When Ni2Cu5 (space group R-3m) (under biaxial strain of -1.2% in the (0001) plane) is calculated with SevenNet-0 (machine-learned potential), the volume is 11.2 Å³ per atom. In experiments on CsPbI3 (Pnma), the volume is 44.51 Å³/atom (295 K, diffraction). When α-CsPbI3 (space group Pm-3m) is calculated with GGA-PBEsol, the volume is 49.0 Å³ per atom. In the lab, RbF (Fm-3m) shows a volume of 22.43 Å³/atom (diffraction). When rock salt RbF (space group Fm-3m) is calculated with PW91, the volume is 23.3 Å³ per atom. We ran GGA-PBEsol on TaCu (space group P4/mmm) and found that its volume is 14.4 Å³ per atom. When Sc3In2N5 (space group C2/m) is calculated with PET-OMat-S+D3(BJ) (machine-learned potential), the volume is 11.8 Å³ per atom. As measured, C (Fd-3m) has a volume of 5.67 Å³/atom (323 K, diffraction). When diamond (C) is calculated with r2SCAN+SOC, the volume is 5.6 Å³ per atom. When CoAuCu2Sn4 (space group P3m1) (under 1.5 GPa) is calculated with CHGNet 0.3.0 (machine-learned potential), the volume is 19.2 Å³ per atom. We ran GGA-PBEsol on TiGeSi2N4O2 (space group P1) (uniaxial strain ∥ [010]: +2.4%) and found that its volume is 13.4 Å³ per atom. When Hf2Ti3Mo3N8 (space group Pm) (under 10 GPa) is calculated with SevenNet-l3i5 (machine-learned potential), the volume is 10.2 Å³ per atom. When Al2AsP (space group R3m) is calculated with GGA-PBEsol, the volume is 21.7 Å³ per atom. We ran PET-OMat-S (machine-learned potential) on Ag3Cu3Sn2 (space group Pm) (uniaxial strain ∥ [001]: -1.6%) and found that its volume is 17.0 Å³ per atom. When NiCoF2Cl2 (space group Cmmm) is calculated with GGA-PBEsol, the volume is 14.2 Å³ per atom. In experiments on La2NiO4 (Cmce), the volume is 13.47 Å³/atom (diffraction). We ran vdW-DF-cx on La2NiO4 (space group Fmmm) and found that its volume is 13.1 Å³ per atom. Measurements on unstrained LaGaO3 (Pnma) find a volume of 11.74 Å³/atom (diffraction). When LaGaO3 (space group Imma) (under biaxial strain of -1.6% in the (010) plane) is calculated with GGA-PBEsol, the volume is 11.5 Å³ per atom. When PtIrGe2 (space group Pmc21) (+0.8% biaxial strain in the (001) plane) is calculated with PET-OMat-S (machine-learned potential), the volume is 16.5 Å³ per atom. When SnTiTe4 (space group P-3m1) (at 6 GPa) is calculated with DFT-LDA, the volume is 24.5 Å³ per atom.